DFT results

With r2SCAN meta-GGA, we obtain for GaCu2Se2S (space group Cc, #9) a volume per atom of 20.2 Å³/atom.
With r2SCAN+rVV10, we obtain for yttrium fluoride (space group P-3c1, #165) a ΔEf of -4.52 eV/atom. As measured, YF3 (Pnma) has a formation enthalpy of -1718.8 kJ/mol (298 K).
With r2SCAN+rVV10, we obtain for a neutral missing tellurium atom in Sc2GeTe4 (space group R-3m, #166) a total magnetic moment change ΔM upon vacancy formation of 0.00 Bohr magnetons.
With HSE06 hybrid DFT, we obtain for CdTi(BO3)2 (space group R-3) a calculated E_gap of 4.47 eV.
Calculations on SnMn24Si7O32F16 (space group Cm, #8) with r2SCANh yield a r2SCANh band gap of 3.00 eV.
With HSE06 hybrid DFT, we obtain for tricalcium tungstate (space group P2_1/c, #14) a calculated Eg (direct) of 4.98 eV, a calculated band gap including spin-orbit coupling of 4.70 eV, a density of 5.17 g/cc and an energy relative to competing phases of 21 meV atom⁻¹. Experiment gives it a band gap of 3.6 eV (powder, diffuse reflectance).
With the study of adsorption in HSE06 (starting from r2SCAN's structures), we obtain for Zn4Zr3Mg (001) (space group I4/mmm, #139) (remark: on one of two sides that nearly tie) a HSE06-calculated hydrogen adsorption energy ΔE_H of -0.61 eV and an E_ads(H) − E_ads(S) (HSE06) of 2.59 eV.
Calculations on CaSc2Rh4Ge3 (space group P-4m2) with r2SCAN meta-GGA yield a magnetization M of 0.00 μB/atom.
Calculations on NbTa7Zn16N24 (space group Pm, #6) with r2SCANh yield a calculated band gap including spin-orbit coupling of 3.33 eV, a density of 7.56 g/cc and an energy relative to competing phases of 0 meV atom⁻¹.
With r2SCAN meta-GGA, we obtain for Mo2Ca3O7 (010) (space group Cmc2_1, #36) (against: InP) a VBM depth below vacuum (semi-local functional) of 3.35 eV, a semi-local DFT electron affinity (EA) of 2.90 eV, an E_CBM − E_CBM(InP) at the semi-local DFT level of 1.44 eV, a hole injection barrier from InP without a hybrid functional of -2.01 eV and a barrier height min(Φe, Φh) from InP at the semi-local DFT level of -2.01 eV.
Calculations on Au5Pt (space group C2/m, #12) with r2SCAN meta-GGA yield a magnetization M of 0.00 μB/atom.
Calculations on PrTlS2 (space group R-3m, #166) with r2SCAN+rVV10 yield a ΔEf of -1.67 eV/atom.
Calculations on NbMgLa2O6 (space group P2_1/c, #14) with r2SCAN meta-GGA yield a volume per atom of 12.8 Å³/atom.
Calculations on V8SnCa7O16 (space group C2, #5) with HSE06 hybrid DFT yield a density of 4.70 g/cc and an energy relative to competing phases of 129 meV atom⁻¹.
Calculations on Ga11WSe30 (space group P1) with HSE06 hybrid DFT yield a calculated E_gap of 1.16 eV.
With r2SCANh, we obtain for pyrite-type zinc peroxide a magnetization M of 0.00 μB/atom.
Calculations on Ge3Te4 (space group R-3m, #166) with r2SCAN+rVV10 yield an E_form of the lowest-energy stoichiometric antisite pair of 1.04 eV.
With r2SCAN+rVV10, we obtain for TiNa2Te3 (space group C2/m, #12) a ΔEf of -0.97 eV/atom.
With r2SCAN+U with 1 eV on Mo, we obtain for MoY2O5 (001) (space group Pnma, #62) (on: anion, u: Mo 1.0) an adsorption energy of atomic hydrogen on a surface anion of -0.52 eV.
Calculations on Er2BaTe4 (101) (space group Pnma, #62) with r2SCAN+rVV10 yield a surface energy of 0.73 J/m^2.
With HSE06 hybrid DFT, we obtain for monoclinic double perovskite MnSr2TeO6 a volume per atom of 13.0 Å³/atom.
Calculations on ordered Hf0.25Ti0.75C (space group Cmmm, #65) with r2SCAN meta-GGA yield a volume per atom of 10.8 Å³/atom.
With r2SCAN meta-GGA, we obtain for Ni9La2Sb (space group Cmmm, #65) an E_form of the lowest-energy stoichiometric antisite pair of 0.12 eV.
Calculations on CaBaSi (space group Pnma, #62) with r2SCAN meta-GGA yield a density of 3.44 g/cc, an energy relative to competing phases of -39 meV atom⁻¹ and an energy of cohesion of 3.46 eV/atom.
Calculations on Al4ZnCa3O10 (101) (space group Pca2_1, #29) with r2SCAN meta-GGA (remark: perhaps lowered by a distortion) yield a surface energy of 1.46 J/m^2.
With the study of a defect (r2SCAN+rVV10, against HSE06's band edges), we obtain for silver in an interstitial position in Sb2AsS2 (space group C2/m, #12) a formation energy of the defect with the Fermi level at mid-gap, under growth conditions that favour it of 1.09 eV and a ΔEf of the interstitial (EF at mid-gap, μ of the pure element) of 1.09 eV.
Calculations on Hg8PdAs15 (space group P1, #1) with r2SCAN+rVV10 (remark: with spin-orbit coupling) yield an energy relative to competing phases of 105 meV atom⁻¹.
Calculations on Ni2La3B2N3 (110) (space group I4/mmm, #139) (NSP calculation) with r2SCAN meta-GGA yield a surface energy of 1.07 J/m^2.
With r2SCAN meta-GGA, we obtain for a (001) slab of itsiite (CaBa2Si4B2O14) (remark: may be polar) a surface energy of 1.24 J/m^2.
Calculations on Ga4CdAs4S (space group R3m, #160) with r2SCAN+rVV10 yield an effective electron mass mn* in the direction of lowest mass of 0.07 m_e, an electron effective mass in the heaviest direction of 0.08 m_e, an energy of the next band above the CBM at the same k-point, relative to the CBM of 0.39 eV, a minimum CB to CB+1 separation ΔE_min around the CBM of 0.29 eV, a magnitude of the exchange splitting of the conduction band edge of 0.00 eV and a smallest principal effective mass of holes of 0.37 m_e.
With r2SCAN+rVV10, without spin-orbit coupling, averaged at 300 K, over all directions, we obtain for AlInBaSe4 (space group P4/nbm, #125) an average hole effective mass of 1.10 m_e.
With r2SCAN+D4, we obtain for ScBiTe3 (space group R3m, #160) a barrier height for layer gliding of 2.45 meV/Å².